{"compound": "tetragonal WSi2", "space_group": "I4/mmm", "system": "-1.5% uniaxial strain along [100]", "method": "PET-OMAD-S (machine-learned potential)", "energy relative to the unstrained cell [meV/atom]": 3.254, "uniaxial stress, positive in tension [GPa]": -5.231}
{"compound": "Na2H6SnS6", "system": "sheet", "method": "PBEsol+D3(BJ)", "electron affinity [eV]": 2.95}
{"compound": "alpha-LiAlO2", "space_group": "R-3m, rhombohedral", "system": "+0.5% biaxial strain in the (11-20) plane", "lab value": "unstrained LiAlO2 (P41212): volume = 10.43 Å³/atom (345 K, diffraction)", "method": "rigid-ion Morse (force field)", "volume [Å³/atom]": 8.0}
{"compound": "Sn3GeSi2N8", "space_group": "Pm, monoclinic", "method": "PET-MAD-S 1.6 (machine-learned potential)", "shear modulus (Hill average) [GPa]": 55.34, "Young's modulus (Hill average) [GPa]": 142.2}
{"compound": "WS2", "space_group": "P63/mmc, hexagonal", "system": "+3.6% biaxial strain in the (0001) plane, other dimensions held", "method": "PET-OMat-S+D3(BJ) (machine-learned potential)", "lowest optical phonon at the zone centre (negative if imaginary) [cm⁻¹]": 19.70}
{"compound": "Ga3O4", "space_group": "Fd-3m, cubic", "system": "+1.6% uniaxial strain along [001], other dimensions held", "method": "MACE-MPA-0 (machine-learned potential)", "energy relative to the unstrained cell [meV/atom]": 1.628, "uniaxial stress, positive in tension [GPa]": 2.828}
{"compound": "CdPbSeTe", "space_group": "Pmm2, orthorhombic", "method": "PW91", "remark": "without LO-TO splitting", "top optical phonon [cm-1]": 148}
{"compound": "TiSTe", "system": "two-dimensional (2D) nanosheet, +0.75% uniaxial strain in its plane, at right angles to a shortest lattice vector", "method": "PBE", "density of states within about 0.2 eV of the Fermi level [states/eV per atom]": 0.289}
{"compound": "NbV3O8", "space_group": "C2/m", "method": "HSEsol", "largest spin moment on one atom [μB]": 1.118}
{"compound": "CuAlTe2", "space_group": "R-3m, rhombohedral", "lab value": "CuAlTe2 (chalcopyrite, I-42d): band gap = 2.06 eV (300 K)", "method": "optB88-vdW", "theoretical band gap [eV]": 0.00}
{"compound": "VAlO3", "space_group": "R32, rhombohedral", "system": "+0.5% biaxial strain in the (0001) plane", "method": "PBEsol", "remark": "doubtful: the average over energy may be far from the value at the Fermi level itself, and can even change the other way", "density of states within about 0.2 eV of the Fermi level [states/eV per atom]": 0.493}
{"compound": "GaScSi2O7", "space_group": "C2, monoclinic", "method": "PBE", "mean electron mass [m_e]": 0.67}
{"compound": "AlSb", "space_group": "Cmcm, orthorhombic", "method": "PBE", "density of states within about 0.2 eV of the Fermi level [states/eV per atom]": 0.402}
{"compound": "AgCd", "space_group": "P4/mmm", "lab value": "AgCd (Pm-3m): volume = 18.46 Å³/atom (diffraction)", "method": "RPBE", "volume [Å³/atom]": 20.2}
{"compound": "cubic KTaO3", "lab value": "highest zone-centre phonon = 543 cm⁻¹ (powder, 300 K, infrared reflectivity)", "method": "MACE-MPA-0 (machine-learned potential)", "remark": "without LO-TO splitting", "top optical phonon [cm-1]": 487}
{"compound": "TaCo2", "space_group": "Fd-3m, cubic", "system": "-0.5% biaxial strain in the (111) plane", "method": "PBEsol", "remark": "doubtful", "strain normal to the (111) plane [%]": 0.379}
{"compound": "InLiO", "space_group": "P4/mmm, tetragonal", "system": "+0.5% biaxial strain in the (001) plane", "method": "MACE-MPA-0 (machine-learned potential)", "energy relative to the unstrained cell [meV/atom]": 0.283, "mean in-plane stress, positive in tension [GPa]": 0.657}
{"compound": "HfMoCo2Si2", "space_group": "Pmn21", "method": "PBE", "volume [Å³/atom]": 13.5}
{"compound": "TaP", "space_group": "P-6m2, hexagonal", "method": "revPBE", "volume [Å³/atom]": 16.1}
{"compound": "Al2CoCu", "space_group": "P4/mmm", "system": "+1.6% uniaxial strain along [110]", "method": "PBE", "density of states within about 0.2 eV of the Fermi level [states/eV per atom]": 0.516, "mean Fermi velocity [10⁵ m/s]": 4.245}
{"compound": "TaNbO5", "space_group": "Pm, monoclinic", "system": "-2.25% uniaxial strain along [100], other dimensions held", "method": "PBE", "remark": "doubtful", "mean electron mass [m_e]": 0.53}
{"compound": "AgAu2Sn", "space_group": "F-43m, cubic", "method": "PBEsol", "energy of formation [eV/atom]": -0.04}
{"compound": "OsAl2", "space_group": "Immm, orthorhombic", "method": "WC", "theoretical band gap [eV]": 0.00}
{"compound": "ferroelectric LiTaO3", "system": "started as R3c", "lab value": "formation enthalpy = -1416 kJ/mol (rhombohedral, powder, 298 K, oxide melt solution calorimetry with thermochemical cycle)", "method": "revPBE", "energy of formation [eV/atom]": -2.54}